In the lab, unstrained NiFe (P4/mmm) shows a volume of 11.49 Å³/atom (diffraction).
Task: estimate the EAM (force field) result for L10 NiFe (+3% (100) biaxial strain).
Answer: volume 11.8 Å^3/atom

Experimentally, KSbO3 (R-3) has a volume of 15.11 Å³/atom (diffraction).
Task: estimate the DFT-PBEsol result for ilmenite-type potassium metaantimonate.
Answer: volume 15.3 Å^3/atom

Q: What does rev-vdW-DF2 give for 1T-hafnium(IV) selenide (-4.5% (0001) biaxial strain)?
A: The volume is 23.5 Å^3/atom.

Q: What does DFT-PBEsol give for In$_{2}$AlAs$_{2}$Sb [No. 156] (pressurized to 2 GPa)?
A: The volume is 27.5 Å^3/atom.

Q: What does SevenNet-0 (machine-learned potential) give for orthorhombic magnesium silicon nitride (uniaxial [100] strain of -1%)?
A: The volume is 10.8 Å^3/atom.

Task: estimate the SevenNet-0 (machine-learned potential) result for aluminum orthoniobate [No. 44].
Answer: volume 17.2 Å^3/atom

Task: estimate the PET-OMAD-S (machine-learned potential) result for ordered ZnS$_{0.5}$Se$_{0.5}$ [No. 160].
Answer: volume 20.8 Å^3/atom

In the lab, SrSnO3 (Pnma) shows a volume of 13.13 Å³/atom (diffraction).
Q: What does MACE-MPA-0 (machine-learned potential) give for perovskite strontium tin oxide [No. 62]?
A: The volume is 13.7 Å^3/atom.

Task: estimate the SevenNet-l3i5+D3(BJ) (machine-learned potential) result for KNaH$_{2}$O$_{2}$ [No. 6].
Answer: volume 13.3 Å^3/atom

As measured, unstrained HCrO2 (Pmn21) has a volume of 7.70 Å³/atom (diffraction).
Q: What does SevenNet-l3i5 (machine-learned potential) give for HCrO$_{2}$ [No. 6] (uniaxial [001] strain of +2.4%)?
A: The volume is 9.2 Å^3/atom.

Q: What does DFT-PBE give for Pb$_{3}$Zn$_{2}$S$_{4}$Se [No. 160]?
A: The volume is 25.9 Å^3/atom.

Task: estimate the DFT-PBEsol result for MgMn$_{6}$Sn$_{6}$ [No. 191] (-1% (0001) biaxial strain).
Answer: volume 16.6 Å^3/atom

Q: What does revPBE give for SrCaTi2O6 [Cmcm]?
A: The volume is 12.0 Å^3/atom.

Q: What does PET-OMat-S (machine-learned potential) give for W$_{2}$NbCN$_{2}$ [No. 8] (56% unlike-species pairs, Cm ordering)?
A: The volume is 11.3 Å^3/atom.

Task: estimate the rigid-ion Morse (force field) result for ordered Mg$_{0.2}$Zn$_{0.8}$O [No. 8] (-2.4% (100) biaxial strain).
Answer: volume 11.5 Å^3/atom

When Ba3Al2Si2 (Immm) is measured, the volume is 29.86 Å³/atom (diffraction).
Q: What does DFT-PBEsol give for Ba$_{3}$Al$_{2}$Si$_{2}$ [No. 71]?
A: The volume is 30.4 Å^3/atom.

Task: estimate the DFT-PBE result for ordered MgSe$_{0.2}$Te$_{0.8}$ [No. 82].
Answer: volume 33.5 Å^3/atom

Experimentally, unstrained InSb (F-43m) has a volume of 33.98 Å³/atom (diffraction).
Task: estimate the rSCAN result for wurtzite InSb [P63mc] (+1.2% biaxial strain in the (11-20) plane).
Answer: volume 35.9 Å^3/atom

In experiments on BN (F-43m), the volume is 5.91 Å³/atom (diffraction).
Task: estimate the DFT (LDA) result for boron nitride [No. 42].
Answer: volume 8.7 Å^3/atom

Task: estimate the DFT-r2SCAN result for lanthanum disilicide [No. 191].
Answer: volume 21.6 Å^3/atom

Task: estimate the SevenNet-0 (machine-learned potential) result for ordered W$_{0.5}$Mo$_{0.5}$O$_{3}$ [No. 103] (pressurized to 7.5 GPa).
Answer: volume 13.1 Å^3/atom

In the lab, unstrained La4Ni3O10 (Cmce) shows a volume of 12.16 Å³/atom (diffraction).
Task: estimate the SevenNet-l3i5 (machine-learned potential) result for tetragonal Ruddlesden–Popper La-4310 (uniaxial [001] strain of +0.5%).
Answer: volume 12.4 Å^3/atom

Q: What does DFT-PBEsol give for ordered Sn$_{0.1}$Si$_{0.4}$Ge$_{0.5}$ [No. 119]?
A: The volume is 22.5 Å^3/atom.

Q: What does revPBE+D3(BJ) give for ordered Mg$_{0.5}$Hg$_{0.5}$S [No. 123]?
A: The volume is 19.1 Å^3/atom.